Simulation summary

Calculations on NdAl3(BO3)4 [C2/c] with r²SCAN (remark: without LO-TO splitting) yield a top zone-centre optical mode of 1410 cm-1. In experiments on NdAl3(BO3)4 (R32), the highest zone-centre phonon is 1367 cm⁻¹ (powder, IR absorption in KBr).
With r²SCAN, we obtain for Cs2TlBiF6 [Fm-3m] (remark: has imaginary modes; without LO-TO splitting) a top zone-centre optical mode of 457 cm-1.
With r²SCAN, we obtain for LaAlSe$_2$ [Pm] (remark: without LO-TO splitting) a top zone-centre optical mode of 326 cm-1.
Calculations on cubic perovskite RbPbF3 [Pm-3m] with r²SCAN (remark: has imaginary modes; without LO-TO splitting) yield a top zone-centre optical mode of 182 cm-1.
Calculations on C6H8CdCl2N2 [P21/m] with r2SCAN+rVV10 (remark: without LO-TO splitting) yield a top zone-centre optical mode of 3519 cm-1.
Calculations on Cd$_2$TeSe [P$\bar{4}$m2] with r2SCAN+rVV10 (remark: without LO-TO splitting) yield a top zone-centre optical mode of 170 cm-1.
Calculations on SnP$_2$O$_6$F$_2$ [P$\bar{3}$] with r2SCAN+rVV10 (remark: without LO-TO splitting) yield a top zone-centre optical mode of 1121 cm-1.
With r2SCAN+rVV10, we obtain for AgIn4SbSe8 [R3m] (remark: without LO-TO splitting) a top zone-centre optical mode of 219 cm-1.